Relaxed structures from a DFT study of Ag on Si's site in Si2CN4 (Aea2)

They can include metastable forms and reference structures, such as a clean host or a free molecule. Learned potentials proposed many of the starting structures, and made any amorphous part.

A periodic cell (AgC12N48Si23, charge +2, net moment 1 μB), relaxed in HSE06 with forces of up to 0.21 eV/Å left:
84
Lattice="10.9346 0 0 5.4673 -6.963 -7.2743 5.4673 6.963 -7.2743" pbc="T T T"
C 16.32 0.058 -14.3
C 11.222 -0.407 -14.11
N 19.297 -1.223 -11.966
C 19.129 -0.034 -11.961
N 13.649 -1.195 -11.885
N 18.966 1.155 -11.92
C 13.701 -0.009 -11.707
N 13.732 1.18 -11.502
Si 15.677 -2.618 -9.758
Si 8.783 4.188 -9.804
Si 13.075 -4.179 -9.724
Si 10.364 -2.839 -9.716
Si 11.46 2.795 -9.729
Si 16.991 2.887 -9.738
Si 7.588 -4.111 -9.619
Si 14.21 4.174 -9.636
N 10.699 -1.198 -9.493
C 10.872 -0.008 -9.505
C 16.4 0.098 -9.474
N 11.038 1.181 -9.469
N 16.747 1.232 -9.511
N 16.058 -1.054 -9.377
N 11.571 -3.815 -8.958
N 14.222 -3.091 -9.025
N 12.963 3.171 -8.956
N 7.547 3.291 -8.982
N 10.263 3.828 -9.002
N 8.849 -3.198 -8.916
N 15.714 3.718 -8.918
N 16.922 -3.527 -8.778
N 5.87 -3.585 -7.492
Si 14.117 -2.76 -7.367
Si 11.482 -4.138 -7.271
Si 7.696 2.787 -7.331
Si 13.023 2.775 -7.283
Si 10.356 4.199 -7.308
Si 8.816 -2.789 -7.24
N 8.121 1.149 -7.19
Si 15.801 3.861 -7.236
C 8.177 -0.042 -7.097
N 10.628 5.847 -7.081
Ag 6.947 -5.796 -6.982
N 8.217 -1.243 -6.964
C 13.564 -0.026 -7.008
N 13.211 1.11 -7.043
N 11.046 -5.723 -6.917
N 13.916 -1.175 -6.915
N 5.209 5.546 -6.896
N 15.801 -3.182 -6.777
N 13.039 -3.81 -6.57
N 10.359 -3.049 -6.52
N 6.155 3.006 -6.536
N 11.57 3.268 -6.509
N 14.306 3.585 -6.473
N 8.847 3.793 -6.546
N 7.966 -4.033 -6.407
Si 13.183 -4.169 -4.89
Si 5.065 -2.906 -4.942
N 5.487 -1.29 -4.874
Si 8.631 4.153 -4.881
Si 10.471 -2.711 -4.824
Si 5.959 2.709 -4.84
Si 11.371 2.898 -4.84
Si 14.139 4.088 -4.824
Si 7.853 -4.197 -4.697
C 5.535 -0.1 -4.722
C 10.879 0.103 -4.588
N 10.915 1.302 -4.574
N 10.84 -1.094 -4.541
N 5.588 1.084 -4.536
N 6.242 -3.86 -4.157
N 3.533 -3.221 -4.206
N 11.7 -3.7 -4.125
N 7.469 3.117 -4.127
N 4.725 3.694 -4.103
N 10.169 3.899 -4.115
N 8.972 -3.087 -4.033
N 12.854 3.235 -4
N 2.969 -1.088 -2.443
C 2.615 0.04 -2.297
C 8.233 0.011 -2.094
N 2.226 1.179 -2.076
N 8.079 1.202 -2.116
N 8.401 -1.174 -2.01

A periodic cell (AgC12N48Si23, charge +1), relaxed in HSE06 with forces of up to 0.15 eV/Å left:
84
Lattice="10.9346 0 0 5.4673 -6.963 -7.2743 5.4673 6.963 -7.2743" pbc="T T T"
C 16.301 0.086 -14.295
N 19.315 -1.224 -11.962
C 19.132 -0.037 -11.958
N 13.615 -1.199 -11.873
N 18.95 1.149 -11.919
C 13.681 -0.013 -11.661
N 13.718 1.164 -11.411
Si 15.659 -2.601 -9.769
Si 8.797 4.176 -9.808
Si 13.071 -4.172 -9.722
Si 10.346 -2.853 -9.695
Si 11.476 2.793 -9.722
Si 17.002 2.9 -9.739
Si 7.565 -4.118 -9.602
Si 14.226 4.176 -9.638
N 10.68 -1.199 -9.518
C 10.867 -0.012 -9.503
C 16.382 0.115 -9.487
N 16.74 1.245 -9.527
N 16.029 -1.032 -9.388
N 11.045 1.177 -9.444
N 11.572 -3.817 -8.952
N 14.2 -3.063 -9.035
N 7.563 3.272 -8.98
N 10.273 3.83 -8.993
N 8.843 -3.226 -8.892
N 12.976 3.181 -8.943
N 15.727 3.725 -8.908
N 16.87 -3.547 -8.822
N 5.793 -3.683 -7.544
Si 14.112 -2.745 -7.37
Si 11.485 -4.101 -7.253
Si 7.707 2.751 -7.327
Si 13.024 2.796 -7.273
Si 10.349 4.217 -7.305
Si 8.815 -2.883 -7.172
N 8.134 1.122 -7.185
Si 15.818 3.859 -7.227
C 8.198 -0.079 -7.094
N 10.594 5.874 -7.081
N 8.249 -1.274 -6.969
C 13.534 -0.01 -7
N 13.189 1.13 -7.019
Ag 6.965 -5.808 -6.94
N 11.049 -5.7 -6.911
N 13.875 -1.162 -6.919
N 5.24 5.533 -6.891
N 15.77 -3.201 -6.808
C 5.819 6.528 -6.848
N 13.058 -3.819 -6.573
N 10.434 -2.952 -6.533
N 6.158 2.981 -6.532
N 11.575 3.303 -6.501
N 14.317 3.591 -6.466
N 8.842 3.789 -6.546
N 8.009 -4.081 -6.365
Si 5.097 -2.956 -4.969
Si 13.196 -4.166 -4.893
N 5.475 -1.316 -4.923
Si 8.612 4.164 -4.884
Si 10.485 -2.691 -4.83
C 5.536 -0.131 -4.751
Si 5.956 2.683 -4.836
Si 11.366 2.919 -4.835
Si 14.145 4.081 -4.814
Si 7.889 -4.212 -4.734
C 10.872 0.122 -4.565
N 10.902 1.323 -4.588
N 10.833 -1.071 -4.475
N 5.595 1.052 -4.545
N 3.56 -3.247 -4.208
N 6.269 -3.865 -4.134
N 11.723 -3.678 -4.122
N 7.466 3.102 -4.13
N 4.722 3.67 -4.089
N 10.157 3.922 -4.126
N 8.998 -3.093 -4.02
N 12.85 3.246 -3.993
N 2.968 -1.106 -2.458
C 2.606 0.024 -2.321
C 8.242 0.018 -2.091
N 2.212 1.161 -2.122
N 8.09 1.21 -2.111
N 8.406 -1.168 -2.008

A periodic cell (AgC12N48Si23, net moment 1 μB), relaxed in HSE06 with forces of up to 0.26 eV/Å left:
84
Lattice="10.9346 0 0 5.4673 -6.963 -7.2743 5.4673 6.963 -7.2743" pbc="T T T"
C 16.379 0.017 -14.352
C 10.792 -0.14 -13.724
N 10.758 0.953 -13.198
N 13.782 -1.166 -11.963
N 19.353 -1.175 -11.876
C 13.7 0.025 -11.876
C 19.082 -0.005 -11.891
N 18.791 1.156 -11.856
N 13.631 1.218 -11.735
Si 7.679 -4.125 -9.719
Si 13.162 -4.104 -9.725
Si 10.432 -2.798 -9.737
Si 15.869 -2.738 -9.733
Si 11.502 2.846 -9.722
Si 16.941 2.877 -9.723
Si 8.752 4.14 -9.728
Si 14.228 4.201 -9.688
N 10.772 -1.16 -9.493
N 16.207 -1.105 -9.478
C 10.96 0.026 -9.514
C 16.363 0.081 -9.5
N 11.146 1.209 -9.478
N 16.511 1.271 -9.471
N 17.086 -3.734 -9.107
N 11.644 -3.76 -8.978
N 8.925 -3.175 -8.986
N 14.352 -3.11 -8.99
N 7.528 3.189 -8.969
N 13.009 3.215 -8.958
N 10.268 3.797 -8.973
N 15.75 3.86 -8.949
Ag 5.737 -4.734 -7.437
Si 11.486 -4.139 -7.308
Si 8.769 -2.808 -7.317
Si 14.196 -2.789 -7.303
Si 7.688 2.795 -7.305
Si 13.152 2.84 -7.286
Si 15.905 4.128 -7.266
Si 10.411 4.156 -7.297
N 11.085 -5.76 -7.074
C 8.166 -0.036 -7.075
C 13.649 0.019 -7.051
N 8.067 1.155 -7.083
N 8.261 -1.236 -7.013
N 13.765 -1.174 -7.03
N 13.518 1.212 -7.021
N 10.729 5.796 -7.038
N 5.431 5.722 -6.947
N 12.998 -3.798 -6.555
N 15.704 -3.091 -6.562
N 8.898 3.767 -6.558
N 7.747 -3.944 -6.517
N 10.279 -3.152 -6.549
N 6.171 3.115 -6.549
N 11.643 3.217 -6.537
N 14.379 3.792 -6.537
Si 13.136 -4.151 -4.871
Si 4.955 -2.852 -4.885
Si 10.424 -2.759 -4.868
Si 6.025 2.788 -4.866
Si 11.472 2.873 -4.855
Si 8.732 4.169 -4.894
Si 14.23 4.157 -4.865
Si 7.742 -4.143 -4.8
N 10.761 -1.12 -4.68
C 10.921 0.067 -4.659
N 5.218 -1.195 -4.603
C 5.457 -0.021 -4.626
N 5.69 1.157 -4.589
N 11.074 1.253 -4.592
N 6.222 -3.727 -4.114
N 11.647 -3.7 -4.114
N 3.458 -3.25 -4.107
N 8.931 -3.119 -4.083
N 7.535 3.188 -4.13
N 13.016 3.177 -4.132
N 4.811 3.775 -4.132
N 10.255 3.876 -4.148
N 2.886 -1.182 -2.239
C 2.695 0.001 -2.199
C 8.232 0.051 -2.179
N 8.1 1.243 -2.152
N 8.371 -1.139 -2.147
N 2.482 1.187 -2.097

A periodic cell (AgC12N48Si23, charge -1), relaxed in HSE06:
84
Lattice="10.9346 0 0 5.4673 -6.963 -7.2743 5.4673 6.963 -7.2743" pbc="T T T"
C 16.356 0.047 -14.363
C 10.869 -0.141 -13.736
N 10.826 0.947 -13.205
N 13.795 -1.158 -11.978
N 19.37 -1.161 -11.879
C 19.091 0.006 -11.906
N 18.783 1.161 -11.882
C 13.668 0.026 -11.811
N 13.539 1.199 -11.593
Si 7.718 -4.145 -9.747
Si 13.175 -4.093 -9.717
Si 10.43 -2.782 -9.725
Si 15.898 -2.77 -9.708
Si 11.496 2.869 -9.738
Si 16.939 2.854 -9.727
Si 8.734 4.119 -9.712
Si 14.232 4.192 -9.72
N 10.743 -1.133 -9.509
N 16.275 -1.141 -9.451
C 16.388 0.05 -9.496
C 10.943 0.05 -9.51
N 11.135 1.233 -9.454
N 16.493 1.244 -9.493
N 17.125 -3.784 -9.108
N 11.661 -3.727 -8.975
N 8.934 -3.198 -8.98
N 14.376 -3.118 -8.978
N 7.526 3.142 -8.956
N 13 3.245 -8.964
N 10.26 3.808 -8.967
N 15.748 3.838 -8.959
Ag 5.859 -4.686 -7.38
Si 11.485 -4.099 -7.302
Si 8.736 -2.9 -7.287
Si 14.188 -2.741 -7.29
Si 7.694 2.751 -7.288
Si 13.157 2.874 -7.294
Si 15.925 4.133 -7.278
Si 10.401 4.177 -7.297
N 13.594 -1.141 -7.168
N 11.072 -5.732 -7.094
C 8.167 -0.082 -7.069
C 13.568 0.053 -7.111
N 8.081 1.12 -7.051
N 8.249 -1.277 -7.039
N 13.525 1.252 -7.01
N 5.457 5.724 -6.976
N 10.699 5.825 -7.041
N 12.998 -3.779 -6.551
N 10.307 -3.09 -6.559
N 14.391 3.825 -6.551
N 7.76 -4.041 -6.531
N 15.656 -2.963 -6.532
N 6.171 3.097 -6.544
N 11.65 3.26 -6.541
N 8.9 3.753 -6.548
Si 7.71 -4.173 -4.853
Si 13.135 -4.137 -4.875
Si 4.927 -2.803 -4.882
Si 10.417 -2.757 -4.875
Si 6.032 2.8 -4.853
Si 11.484 2.885 -4.867
Si 8.744 4.18 -4.885
Si 14.245 4.172 -4.878
N 10.756 -1.116 -4.612
C 10.922 0.07 -4.65
N 11.079 1.259 -4.636
N 5.171 -1.154 -4.476
C 5.442 0.008 -4.536
N 5.704 1.183 -4.526
N 13.028 3.194 -4.152
N 6.202 -3.702 -4.123
N 11.642 -3.704 -4.114
N 3.445 -3.255 -4.087
N 8.919 -3.143 -4.113
N 7.546 3.199 -4.123
N 4.82 3.798 -4.128
N 10.269 3.87 -4.132
N 2.832 -1.22 -2.199
N 8.405 -1.133 -2.195
C 2.723 -0.026 -2.246
C 8.245 0.055 -2.2
N 2.597 1.168 -2.246
N 8.091 1.244 -2.15

A periodic cell (AgC12N48Si23, charge -2, net moment 1 μB), relaxed in HSE06 with forces of up to 0.17 eV/Å left:
84
Lattice="10.9346 0 0 5.4673 -6.963 -7.2743 5.4673 6.963 -7.2743" pbc="T T T"
C 16.363 0.056 -14.375
C 10.833 -0.23 -13.716
N 10.697 0.829 -13.177
N 19.363 -1.182 -11.902
N 13.833 -1.126 -11.938
C 19.089 -0.013 -11.918
N 18.771 1.14 -11.878
C 13.67 0.06 -11.809
N 13.517 1.235 -11.624
Si 7.707 -4.18 -9.769
Si 13.182 -4.086 -9.712
Si 10.414 -2.795 -9.734
Si 15.93 -2.845 -9.707
Si 16.933 2.798 -9.726
Si 11.484 2.87 -9.74
Si 8.711 4.102 -9.695
Si 14.238 4.185 -9.705
N 10.716 -1.137 -9.539
C 10.931 0.044 -9.529
C 16.422 -0.017 -9.493
N 11.14 1.225 -9.465
N 16.504 1.184 -9.492
N 16.337 -1.208 -9.45
N 17.112 -3.898 -9.169
N 11.665 -3.712 -8.974
N 8.926 -3.223 -8.984
N 14.392 -3.135 -8.968
N 12.987 3.249 -8.963
N 10.241 3.786 -8.955
N 15.738 3.767 -8.958
N 7.516 3.103 -8.949
Ag 5.822 -4.736 -7.344
Si 11.495 -4.085 -7.299
Si 8.732 -2.907 -7.288
Si 14.204 -2.719 -7.279
N 13.482 -1.15 -7.265
Si 7.697 2.744 -7.275
Si 13.142 2.865 -7.295
Si 15.94 4.106 -7.28
Si 10.39 4.183 -7.295
C 13.497 0.041 -7.162
N 11.073 -5.722 -7.094
N 8.308 -1.254 -7.087
C 8.231 -0.062 -7.074
N 10.716 5.832 -7.069
N 8.168 1.142 -7.015
N 13.491 1.239 -7.022
N 5.54 5.646 -6.99
N 10.314 -3.087 -6.559
N 14.395 3.794 -6.564
N 7.71 -3.961 -6.514
N 13.008 -3.778 -6.547
N 15.643 -2.822 -6.494
N 6.163 3.033 -6.543
N 11.637 3.264 -6.541
N 8.882 3.785 -6.548
Si 13.136 -4.154 -4.875
Si 7.685 -4.123 -4.864
Si 4.897 -2.758 -4.863
Si 10.417 -2.772 -4.87
Si 11.487 2.877 -4.864
Si 8.747 4.208 -4.88
Si 14.251 4.151 -4.896
Si 6.048 2.782 -4.848
C 10.937 0.052 -4.656
N 11.069 1.243 -4.678
N 10.799 -1.139 -4.588
N 5.765 1.164 -4.492
C 5.444 0.007 -4.429
N 5.13 -1.14 -4.295
N 13.045 3.169 -4.183
N 6.181 -3.679 -4.114
N 11.629 -3.745 -4.115
N 3.425 -3.269 -4.065
N 8.913 -3.124 -4.101
N 7.548 3.229 -4.116
N 4.821 3.769 -4.135
N 10.264 3.86 -4.146
C 2.747 -0.051 -2.263
N 2.703 1.144 -2.33
N 2.79 -1.249 -2.157
C 8.256 0.049 -2.187
N 8.064 1.233 -2.188
N 8.45 -1.135 -2.138

A periodic cell (AgC12N48Si23, charge -3), relaxed in HSE06 with forces of up to 0.10 eV/Å left:
84
Lattice="10.9346 0 0 5.4673 -6.963 -7.2743 5.4673 6.963 -7.2743" pbc="T T T"
C 16.374 0.066 -14.388
C 10.788 -0.289 -13.67
N 10.56 0.702 -13.058
N 19.319 -1.206 -11.896
N 13.82 -1.101 -11.938
C 19.065 -0.033 -11.916
N 18.739 1.12 -11.87
C 13.658 0.089 -11.823
N 13.51 1.264 -11.646
Si 7.683 -4.203 -9.764
Si 13.188 -4.073 -9.715
Si 15.948 -2.889 -9.706
Si 10.404 -2.801 -9.735
Si 16.934 2.778 -9.728
Si 11.488 2.874 -9.745
Si 8.709 4.091 -9.698
Si 14.252 4.189 -9.693
N 10.706 -1.136 -9.561
N 16.37 -1.237 -9.453
C 10.931 0.043 -9.549
C 16.445 -0.047 -9.497
N 11.151 1.223 -9.477
N 16.515 1.158 -9.495
N 17.076 -3.992 -9.233
N 11.668 -3.708 -8.975
N 8.918 -3.23 -8.987
N 14.392 -3.122 -8.974
N 7.517 3.09 -8.951
N 12.986 3.261 -8.962
N 15.745 3.748 -8.953
N 10.239 3.779 -8.952
Ag 5.671 -4.824 -7.278
Si 11.512 -4.071 -7.296
Si 8.74 -2.901 -7.284
Si 14.211 -2.7 -7.283
N 13.42 -1.15 -7.309
Si 7.706 2.754 -7.273
Si 13.14 2.87 -7.295
Si 15.954 4.104 -7.275
Si 10.391 4.188 -7.296
C 13.457 0.039 -7.189
N 11.086 -5.712 -7.1
N 8.385 -1.217 -7.138
C 8.292 -0.031 -7.093
N 10.727 5.841 -7.09
N 8.225 1.173 -7.003
N 13.472 1.236 -7.033
N 5.598 5.618 -6.997
N 10.339 -3.069 -6.559
N 8.873 3.822 -6.555
N 14.399 3.792 -6.57
N 7.701 -3.881 -6.499
N 13.03 -3.784 -6.545
N 15.636 -2.702 -6.481
N 6.165 3.001 -6.545
N 11.638 3.273 -6.538
Si 13.143 -4.17 -4.873
Si 7.685 -4.079 -4.882
Si 10.426 -2.764 -4.865
Si 4.9 -2.727 -4.858
Si 11.484 2.889 -4.852
Si 14.249 4.136 -4.9
Si 8.743 4.237 -4.883
Si 6.052 2.785 -4.848
C 10.938 0.059 -4.66
N 11.047 1.251 -4.706
N 10.822 -1.134 -4.576
N 5.788 1.167 -4.471
C 5.45 0.016 -4.379
N 5.125 -1.124 -4.215
N 13.057 3.145 -4.195
N 10.26 3.888 -4.162
N 11.633 -3.752 -4.116
N 6.183 -3.649 -4.108
N 3.434 -3.284 -4.067
N 8.925 -3.104 -4.087
N 7.551 3.243 -4.12
N 4.822 3.771 -4.138
N 2.754 1.127 -2.367
C 2.765 -0.065 -2.275
N 2.788 -1.265 -2.153
C 8.268 0.056 -2.182
N 8.053 1.235 -2.211
N 8.473 -1.126 -2.111

A periodic cell (AgC12N48Si23, charge +3, net moment 2 μB), relaxed in HSE06:
84
Lattice="10.9346 0 0 5.4673 -6.963 -7.2743 5.4673 6.963 -7.2743" pbc="T T T"
C 16.359 0.071 -14.239
C 10.879 -0.067 -13.902
C 19.149 0.112 -11.876
N 18.939 1.281 -11.926
N 19.381 -1.069 -11.774
N 13.544 1.07 -11.694
C 13.839 -0.053 -11.506
N 14.169 -1.251 -11.296
Si 15.29 -2.133 -10.066
Si 13.122 -4.081 -9.651
N 10.892 -1.113 -9.672
Si 16.913 2.916 -9.679
Si 10.462 -2.703 -9.605
Si 11.451 2.865 -9.601
Si 8.706 4.146 -9.623
Si 14.173 4.23 -9.635
C 10.982 0.072 -9.472
N 16.421 -1.13 -9.387
C 16.481 0.093 -9.418
N 16.53 1.275 -9.408
N 11.098 1.24 -9.264
N 14.298 -2.986 -8.968
N 11.625 -3.722 -8.889
N 8.929 -3.161 -8.935
N 7.477 3.186 -8.895
N 12.966 3.25 -8.892
N 10.227 3.846 -8.89
N 15.706 3.874 -8.9
Si 8.679 -2.854 -7.267
Si 14.181 -2.659 -7.275
Si 11.475 -4.107 -7.224
Si 7.61 2.768 -7.238
Si 13.079 2.92 -7.217
Si 15.838 4.095 -7.231
Si 10.341 4.245 -7.221
N 11.246 -5.748 -6.952
N 8.199 -1.256 -7.026
N 14.024 -1.016 -7.02
C 8.09 -0.057 -7.023
C 13.744 0.152 -6.978
N 7.975 1.14 -6.977
N 13.491 1.318 -6.894
N 5.3 5.77 -6.862
N 10.527 5.891 -6.917
Ag 5.772 -4.999 -6.768
N 12.974 -3.615 -6.495
N 10.193 -3.198 -6.494
N 6.091 3.156 -6.454
N 11.594 3.346 -6.467
N 8.791 3.817 -6.515
N 14.317 3.91 -6.507
N 7.665 -3.973 -6.432
N 15.612 -3.213 -6.425
Si 8.659 4.075 -4.861
Si 14.085 4.295 -4.873
Si 13.119 -4.031 -4.826
Si 10.357 -2.772 -4.827
C 10.861 0.044 -4.793
N 11.077 1.219 -4.844
Si 5.918 2.74 -4.794
Si 11.423 2.859 -4.82
Si 7.703 -4.175 -4.721
Si 4.943 -2.848 -4.743
N 10.639 -1.128 -4.685
N 5.442 -1.264 -4.589
C 5.543 -0.073 -4.609
N 5.658 1.117 -4.579
N 11.614 -3.681 -4.066
N 12.951 3.231 -4.115
N 7.388 3.252 -4.058
N 10.162 3.758 -4.076
N 6.152 -3.861 -4.034
N 3.423 -3.155 -4.018
N 8.895 -3.2 -4.001
N 4.545 3.551 -3.926
Si 3.115 2.714 -2.934
N 3.279 1.117 -2.604
C 3.069 -0.045 -2.368
N 8.313 -1.105 -2.155
C 8.18 0.084 -2.157
N 2.832 -1.181 -2.087
N 10.995 0.623 -2.14
N 8.074 1.282 -2.11
N 11.412 1.614 -1.965

A periodic cell (AgC12N48Si23, net moment 3 μB), relaxed in HSE06:
84
Lattice="10.9346 0 0 5.4673 -6.963 -7.2743 5.4673 6.963 -7.2743" pbc="T T T"
C 16.378 0.039 -14.36
C 10.79 -0.249 -13.762
N 10.607 0.848 -13.284
N 13.77 -1.145 -11.99
N 19.365 -1.163 -11.918
C 13.661 0.042 -11.858
C 19.079 0.004 -11.908
N 18.784 1.163 -11.861
N 13.527 1.224 -11.685
Si 7.705 -4.153 -9.758
Si 13.181 -4.094 -9.713
Si 10.432 -2.786 -9.73
Si 15.9 -2.773 -9.726
Si 16.949 2.835 -9.742
Si 11.489 2.86 -9.727
Si 8.734 4.128 -9.712
Si 14.229 4.198 -9.694
N 10.746 -1.143 -9.49
C 10.945 0.04 -9.509
C 16.395 0.038 -9.494
N 11.138 1.223 -9.478
N 16.513 1.231 -9.505
N 16.267 -1.149 -9.433
N 17.106 -3.805 -9.159
N 11.662 -3.733 -8.975
N 8.927 -3.192 -8.995
N 14.387 -3.128 -8.97
N 7.523 3.151 -8.961
N 12.996 3.238 -8.964
N 10.256 3.799 -8.968
N 15.744 3.797 -8.958
Ag 5.834 -4.61 -7.321
Si 11.496 -4.116 -7.305
Si 8.757 -2.837 -7.322
Si 14.196 -2.741 -7.295
Si 7.714 2.774 -7.297
Si 13.135 2.857 -7.294
Si 15.905 4.019 -7.286
Si 10.405 4.179 -7.302
N 11.089 -5.739 -7.081
N 8.279 -1.239 -7.058
N 13.615 -1.154 -7.124
C 8.189 -0.044 -7.075
C 13.573 0.042 -7.093
N 8.099 1.152 -7.04
N 13.508 1.238 -7.019
N 5.516 5.647 -7.026
N 10.725 5.818 -7.045
N 13.014 -3.786 -6.554
N 10.285 -3.13 -6.554
N 8.896 3.784 -6.556
N 14.385 3.802 -6.553
N 7.748 -3.947 -6.51
N 15.69 -2.895 -6.514
N 6.19 3.095 -6.529
N 11.639 3.245 -6.542
Si 13.137 -4.138 -4.874
Si 10.423 -2.748 -4.873
Si 11.477 2.886 -4.863
Si 8.746 4.193 -4.89
Si 14.238 4.165 -4.876
Si 7.72 -4.12 -4.812
Si 4.933 -2.768 -4.844
Si 6.043 2.805 -4.832
N 10.774 -1.112 -4.659
C 10.92 0.078 -4.659
N 11.056 1.267 -4.61
C 5.454 0.018 -4.497
N 5.71 1.19 -4.526
N 5.189 -1.145 -4.4
N 13.034 3.176 -4.167
N 10.268 3.897 -4.151
N 6.193 -3.711 -4.122
N 11.641 -3.704 -4.121
N 3.444 -3.243 -4.091
N 8.926 -3.111 -4.09
N 7.553 3.215 -4.117
N 4.823 3.808 -4.136
N 2.858 -1.213 -2.192
C 2.731 -0.021 -2.233
C 8.262 0.054 -2.173
N 2.589 1.17 -2.219
N 8.088 1.239 -2.165
N 8.448 -1.131 -2.117

A periodic cell (AgC12N48Si23, charge +3, net moment 2 μB), relaxed in DD-RSH-CAM with forces of up to 0.14 eV/Å left:
84
Lattice="10.9346 0 0 5.4673 -6.963 -7.2743 5.4673 6.963 -7.2743" pbc="T T T"
C 16.35 0.064 -14.279
C 10.894 -0.17 -13.851
C 19.125 0.091 -11.905
N 18.884 1.247 -11.919
N 19.383 -1.079 -11.848
N 13.569 1.083 -11.727
C 13.834 -0.039 -11.531
N 14.135 -1.237 -11.312
Si 15.255 -2.116 -10.072
Si 13.129 -4.084 -9.654
N 10.865 -1.117 -9.658
Si 16.923 2.934 -9.68
Si 10.477 -2.714 -9.603
Si 11.465 2.869 -9.612
Si 8.721 4.125 -9.627
Si 14.185 4.239 -9.621
C 10.996 0.064 -9.512
N 16.343 -1.083 -9.398
C 16.455 0.126 -9.443
N 11.148 1.227 -9.362
N 16.565 1.293 -9.444
N 14.293 -2.988 -8.968
N 11.644 -3.717 -8.884
N 8.964 -3.188 -8.917
N 7.475 3.213 -8.882
N 12.958 3.282 -8.882
N 10.224 3.8 -8.875
N 15.699 3.842 -8.886
Si 8.735 -2.833 -7.261
Si 14.152 -2.661 -7.275
Si 11.482 -4.115 -7.224
Si 7.621 2.764 -7.239
Si 13.063 2.911 -7.216
Si 15.839 4.032 -7.219
Si 10.346 4.232 -7.217
N 13.926 -1.025 -7.052
N 11.198 -5.752 -6.994
N 8.246 -1.242 -7.038
C 8.122 -0.052 -7.048
C 13.662 0.136 -7.016
N 7.99 1.134 -7.022
N 10.55 5.881 -6.965
N 13.416 1.295 -6.946
N 5.313 5.684 -6.839
Ag 5.705 -5.085 -6.681
N 12.983 -3.655 -6.491
N 10.23 -3.187 -6.482
N 8.798 3.806 -6.508
N 14.326 3.841 -6.492
N 7.666 -3.913 -6.41
N 15.579 -3.175 -6.409
N 6.104 3.112 -6.446
N 11.596 3.351 -6.445
Si 8.655 4.08 -4.863
Si 14.091 4.277 -4.877
Si 13.121 -4.058 -4.823
Si 10.385 -2.749 -4.823
C 10.861 0.068 -4.751
N 11.069 1.239 -4.778
Si 5.928 2.727 -4.782
Si 11.422 2.876 -4.796
Si 7.729 -4.151 -4.698
Si 4.935 -2.835 -4.735
N 10.645 -1.101 -4.677
N 5.366 -1.24 -4.553
C 5.519 -0.064 -4.572
N 5.682 1.111 -4.541
N 11.637 -3.653 -4.058
N 12.953 3.247 -4.096
N 7.391 3.257 -4.055
N 10.155 3.79 -4.082
N 6.183 -3.809 -4.034
N 3.441 -3.221 -4.008
N 8.923 -3.182 -3.989
N 4.547 3.543 -3.918
Si 3.119 2.716 -2.926
N 3.24 1.121 -2.607
C 3.08 -0.048 -2.402
N 2.897 -1.19 -2.156
N 8.363 -1.09 -2.153
C 8.206 0.089 -2.166
N 11.009 0.738 -2.074
N 8.073 1.277 -2.135
N 11.407 1.724 -1.906

A periodic cell (AgC12N48Si23, charge +2, net moment 1 μB), relaxed in DD-RSH-CAM:
84
Lattice="10.9346 0 0 5.4673 -6.963 -7.2743 5.4673 6.963 -7.2743" pbc="T T T"
C 16.34 0.04 -14.326
N 19.305 -1.207 -11.973
C 19.13 -0.027 -11.971
N 13.714 -1.2 -11.877
N 18.959 1.153 -11.939
C 13.695 -0.018 -11.738
N 13.661 1.17 -11.583
Si 8.767 4.182 -9.784
Si 13.072 -4.18 -9.721
Si 10.373 -2.823 -9.707
Si 15.681 -2.647 -9.749
Si 11.451 2.811 -9.718
Si 16.982 2.866 -9.722
Si 7.6 -4.094 -9.595
Si 14.21 4.167 -9.63
N 10.693 -1.177 -9.502
C 10.882 0.003 -9.525
C 16.379 0.085 -9.507
N 11.066 1.181 -9.51
N 16.729 1.212 -9.515
N 16.031 -1.059 -9.45
N 14.235 -3.126 -9.011
N 7.532 3.285 -8.963
N 10.241 3.81 -8.976
N 11.586 -3.786 -8.944
N 8.866 -3.187 -8.9
N 12.945 3.201 -8.936
N 15.697 3.688 -8.9
N 16.925 -3.509 -8.745
N 5.868 -3.524 -7.463
Si 14.105 -2.758 -7.37
Si 11.487 -4.146 -7.267
Si 7.686 2.793 -7.312
Si 13.022 2.784 -7.269
Si 10.356 4.189 -7.287
Si 8.836 -2.769 -7.233
N 8.09 1.155 -7.171
Si 15.793 3.858 -7.225
C 8.194 -0.024 -7.088
C 13.556 -0.016 -7.056
N 13.23 1.12 -7.079
N 10.628 5.839 -7.084
Ag 7.065 -5.863 -7.025
N 11.087 -5.751 -6.975
N 8.282 -1.215 -6.964
N 13.882 -1.166 -6.982
N 5.199 5.54 -6.915
N 15.79 -3.148 -6.77
C 5.74 6.542 -6.835
N 13.031 -3.794 -6.554
N 10.348 -3.101 -6.499
N 6.154 3.031 -6.52
N 11.572 3.264 -6.487
N 14.304 3.588 -6.454
N 8.852 3.776 -6.529
N 7.946 -3.98 -6.394
Si 13.181 -4.169 -4.88
Si 5.048 -2.878 -4.925
Si 8.641 4.137 -4.867
Si 10.47 -2.741 -4.814
N 5.413 -1.256 -4.843
Si 5.953 2.729 -4.833
Si 11.387 2.874 -4.82
Si 14.138 4.101 -4.81
Si 7.829 -4.183 -4.69
C 5.505 -0.074 -4.717
N 10.808 -1.115 -4.573
C 10.908 0.071 -4.605
N 5.598 1.101 -4.558
N 11.009 1.258 -4.585
N 3.527 -3.229 -4.185
N 6.237 -3.812 -4.139
N 11.705 -3.706 -4.103
N 7.452 3.143 -4.112
N 4.716 3.696 -4.085
N 10.159 3.83 -4.092
N 8.982 -3.13 -4.013
N 12.855 3.258 -3.974
N 2.947 -1.091 -2.42
C 2.629 0.043 -2.295
N 8.024 1.181 -2.155
N 8.435 -1.167 -2.059
C 8.224 0.005 -2.133
N 2.281 1.192 -2.09
